DFT results

According to DFT-PBE, zinc-blende AlP (F-43m) has a lattice constant a of 5.511 Å, a crystal density of 2.299 g/cm³, an avg. NN distance rNN of 2.387 Å, a shortest Al–X distance (X in the first shell) of 2.387 Å and a distance from aluminum to the furthest atom in its first coordination sphere of 2.387 Å. In experiments on AlP (F-43m), a = 5.451 Å (sphalerite, 298 K) and the density is 2.424 g/cm³ (zincblende, calculated from unit cell).

According to DFT-PBEsol, monoclinic GaAlO3 (Cm) (-2.25% (100) biaxial strain) has a lattice constant a of 12.34 Å, a b of 2.916 Å, a lattice parameter c of 5.594 Å, a crystal density of 4.899 g/cm³, an avg. NN distance rNN of 1.817 Å and a shortest Ga–X distance (X in the first shell) of 1.813 Å.

At the rev-vdW-DF2 level, trigonal SnSi2CGe2 (P3m1) (P = 2 GPa) shows a lattice constant a of 3.186 Å, a lattice parameter c of 12.21 Å, a crystal density of 5.136 g/cm³, an avg. NN distance rNN of 2.230 Å, a shortest Si–X distance (X in the first shell) of 1.892 Å and a distance from silicon to the furthest atom in its first coordination sphere of 2.431 Å.

According to DFT-PBEsol, cubic dipotassium hexachlorotungstate (Fm-3m) (P = 1 GPa) has a lattice constant a of 9.509 Å, a crystal density of 3.667 g/cm³ and an avg. NN distance rNN of 2.574 Å. In experiments on K2WCl6 (K2PtCl6 type, Fm-3m) at ambient pressure, a = 9.88 Å.

At the DFT-PBE level, monoclinic Y2Sc2AlIn3N8 (P2) (+0.75% uniaxial strain parallel to [001]) shows a lattice constant a of 5.667 Å, a b of 6.623 Å, a lattice parameter c of 5.724 Å, a crystal density of 6.141 g/cm³, an avg. NN distance rNN of 2.231 Å and a shortest Sc–X distance (X in the first shell) of 2.205 Å.

At the DFT-PBE level, hexagonal InGa2N3 (P63mc) shows a lattice constant a of 3.336 Å, a lattice parameter c of 16.40 Å, a crystal density of 6.226 g/cm³, an avg. NN distance rNN of 1.993 Å, a shortest N–X distance (X in the first shell) of 1.945 Å and a distance from nitrogen to the furthest atom in its first coordination sphere of 2.197 Å.

At the DFT-r2SCAN level, Bi5Sb3 (R3m) (+0.8% uniaxial strain along [11-20]) shows a lattice constant a of 8.944 Å, a lattice parameter c of 12.07 Å, a crystal density of 8.355 g/cm³, an avg. NN distance rNN of 3.008 Å, a shortest Sb–X distance (X in the first shell) of 2.999 Å and a distance from antimony to the furthest atom in its first coordination sphere of 3.009 Å.

At the DFT-PBEsol level, monoclinic Au3Ag2Sn (C2/m) (+2.4% (001) biaxial strain) shows a lattice constant a of 9.210 Å, a b of 4.990 Å, a lattice parameter c of 5.671 Å, a crystal density of 13.96 g/cm³, an avg. NN distance rNN of 2.811 Å and a shortest Au–X distance (X in the first shell) of 2.802 Å.

At the DFT-PBEsol level, La2RuAlO6 (I4/m) (+0.75% biaxial strain in the (001) plane) shows a lattice constant a of 5.453 Å, a lattice parameter c of 7.763 Å, a crystal density of 7.219 g/cm³, an avg. NN distance rNN of 2.017 Å, a shortest Ru–X distance (X in the first shell) of 2.007 Å and a distance from ruthenium to the furthest atom in its first coordination sphere of 2.038 Å.

At the DFT-PBE level, tetragonal CaCoP (I41md) shows a lattice constant a of 4.002 Å and a lattice parameter c of 39.14 Å.

According to DFT-PBE, rhombohedral RuCo3Si4 (R3) (+2% (0001) biaxial strain) has a lattice constant a of 6.510 Å, a lattice parameter c of 7.750 Å, a crystal density of 6.835 g/cm³, an avg. NN distance rNN of 2.325 Å, a shortest Co–X distance (X in the first shell) of 2.300 Å and a distance from cobalt to the furthest atom in its first coordination sphere of 2.839 Å.

According to DFT-PBE, grattarolaite (Fe3PO7) (R3m) (remark: not the ground state) has a lattice constant a of 8.157 Å, a lattice parameter c of 6.981 Å, a crystal density of 3.845 g/cm³ and an avg. NN distance rNN of 1.755 Å. In the lab, it shows a = 8.004 Å (rhombohedral, hexagonal setting, 295 K, synchrotron X-ray powder diffraction) and a density of 4.06 g/cm³ (single crystal, 298 K, X-ray diffraction).

According to DFT-PBEsol, monoclinic ordered Hf0.5Ti0.5O2 (C2) (-1% (001) biaxial strain) has a lattice constant a of 5.432 Å, a b of 5.439 Å, a lattice parameter c of 5.735 Å, a crystal density of 6.443 g/cm³, an avg. NN distance rNN of 1.945 Å and a shortest Ti–X distance (X in the first shell) of 1.909 Å. In experiments on unstrained Hf0.5Ti0.5O2 (Pbcn), the density is 7.21 g/cm³.

According to DFT-PBE, tetragonal SRO327 (-2.25% uniaxial strain parallel to [110]) has a lattice constant a of 3.945 Å, a lattice parameter c of 20.58 Å, a crystal density of 5.986 g/cm³, an avg. NN distance rNN of 2.130 Å, a shortest Sr–X distance (X in the first shell) of 2.466 Å and a distance from strontium to the furthest atom in its first coordination sphere of 2.843 Å. In experiments on unstrained Sr3Ru2O7 (body-centred tetragonal, n=2 Ruddlesden-Popper, I4/mmm), a = 3.89, c = 20.732 Å (single crystal).

According to DFT-PBE, trigonal ordered Ga0.5Al0.5N (P3m1) (-2% (0001) biaxial strain) has a lattice constant a of 3.109 Å, a lattice parameter c of 15.56 Å, a crystal density of 4.769 g/cm³, an avg. NN distance rNN of 1.907 Å, a shortest Al–X distance (X in the first shell) of 1.894 Å and a distance from aluminum to the furthest atom in its first coordination sphere of 1.904 Å.

At the DFT-PBEsol level, Sn5Ge3Si4 (P3m1) (-4.5% uniaxial strain along [1-100]) shows a lattice constant a of 4.060 Å, a lattice parameter c of 21.01 Å, a crystal density of 4.949 g/cm³, an avg. NN distance rNN of 2.498 Å, a shortest Ge–X distance (X in the first shell) of 2.427 Å and a distance from germanium to the furthest atom in its first coordination sphere of 2.645 Å.

According to DFT-r2SCAN, rhombohedral Li3Fe3NiO8 (R-3m) has a lattice constant a of 5.830 Å, a lattice parameter c of 14.38 Å, a crystal density of 4.412 g/cm³ and an avg. NN distance rNN of 1.976 Å.

According to PBE+U, orthorhombic KNaMnO3 (Cmcm) has a lattice constant a of 5.808 Å, a b of 10.80 Å and a lattice parameter c of 5.513 Å.

According to DFT-PBEsol, monoclinic ordered Sn0.0625Si0.4375Ge0.5 (Pm) (-2% (100) biaxial strain) has a lattice constant a of 6.943 Å, a b of 3.888 Å, a lattice parameter c of 12.89 Å, a crystal density of 4.335 g/cm³, an avg. NN distance rNN of 2.379 Å and a shortest Si–X distance (X in the first shell) of 2.338 Å.

According to DFT-PBE, orthorhombic ordered GaTe0.5S0.5 (Ima2) (-0.75% (001) biaxial strain) has a lattice constant a of 6.296 Å, a b of 7.539 Å, a lattice parameter c of 8.896 Å, a crystal density of 4.705 g/cm³, an avg. NN distance rNN of 2.605 Å and a shortest S–X distance (X in the first shell) of 2.334 Å.

According to PBE+D3(BJ), monoclinic Bi4Sb2Te9 (C2/m) (+1.5% (001) biaxial strain) has a lattice constant a of 22.94 Å, a b of 4.411 Å, a lattice parameter c of 11.14 Å, a crystal density of 7.382 g/cm³, an avg. NN distance rNN of 3.078 Å and a shortest Bi–X distance (X in the first shell) of 3.074 Å.

According to DFT-PBEsol, Ta3Nb2C5 (Cm) (+1% uniaxial strain along [001]) has a lattice constant a of 12.53 Å, a b of 3.022 Å, a lattice parameter c of 6.024 Å, a crystal density of 11.52 g/cm³, an avg. NN distance rNN of 2.245 Å and a shortest Ta–X distance (X in the first shell) of 2.236 Å.

At the DFT-PBE level, Hf3ZrO8 (Amm2) (+1% uniaxial strain along [001]) shows a lattice constant a of 3.595 Å, a b of 7.186 Å, a lattice parameter c of 10.59 Å, a crystal density of 9.164 g/cm³, an avg. NN distance rNN of 2.062 Å and a shortest O–X distance (X in the first shell) of 2.057 Å.

According to DFT-PBEsol, a two-dimensional structure of BiScSeTe2 (uniaxial strain of +4.8% parallel to the shortest primitive vector) has a lattice constant a of 4.278 Å, a b of 7.114 Å, an avg. NN distance rNN of 2.874 Å, a vertical height h between the lowest and highest atoms of 6.907 Å, a shortest Te–X distance (X in the first shell) of 2.890 Å and a distance from tellurium to the furthest atom in its first coordination sphere of 2.980 Å.